Crystal	Symmetry	Case	Theory	Remark	Result	measured
GdInO<sub>3</sub>	P3m1	1:1 superlattice	HSE06	-	maximum atom-resolved spin moment 6.840 μB	-
CrSCl	-	2D form, parallel-stacked bilayer, Cl on top of Cr	LDA (VWN)	-	maximum atom-resolved spin moment 2.796 μB	-
Au<sub>2</sub>NiRhO<sub>4</sub>	R-3m	1:1 superlattice	r2SCAN	doubtful: two programs disagree under PBEsol	maximum atom-resolved spin moment 1.191 μB	-
Mg<sub>2</sub>Cd<sub>2</sub>CoCu<sub>3</sub>	P4/mmm	2:2 superlattice	r2SCAN-L	doubtful: differences from other cells or methods may come from unequal k-meshes, smearings or other settings	maximum atom-resolved spin moment 1.420 μB	-
Hf<sub>2</sub>Zr<sub>2</sub>MnFe<sub>3</sub>	P4mm	2:2 superlattice	BEEF-vdW	-	maximum atom-resolved spin moment 0.001 μB	-
AmOCl	P4/nmm	-	PBEsol	-	maximum atom-resolved spin moment 6.012 μB	-
MnZnMo<sub>2</sub>O<sub>8</sub>	P2	1:1 superlattice	LDA	-	maximum atom-resolved spin moment 4.228 μB	-
xenotime-type DyAsO<sub>4</sub>	-	-	PBEsol+SOC	-	maximum atom-resolved spin moment 4.773 μB; magnitude of the largest atomic orbital magnetic moment 2.818 μB	-
Ce2AgAuGe2	P3m1	1 + 1 superlattice	MVS	doubtful: the cells may be in different spin or electronic states, so their differences needn't come from the stated change	maximum atom-resolved spin moment 1.059 μB	-
SrFeO2	Cmcm	-	r2SCAN	-	maximum atom-resolved spin moment 3.470 μB	SrFeO2 (P4/mmm): ordered moment = 3.6 μB (for Fe, at 10 K, by neutron diffraction, on a powder)
NaCuMnTe<sub>2</sub>	P3m1	-	HSE06	-	maximum atom-resolved spin moment 4.469 μB	-
U<sub>2</sub>SOTe<sub>2</sub>	P2<sub>1</sub>/m	2:2 superlattice	r2SCAN	doubtful: the cell isn't fully relaxed	maximum atom-resolved spin moment 2.168 μB	-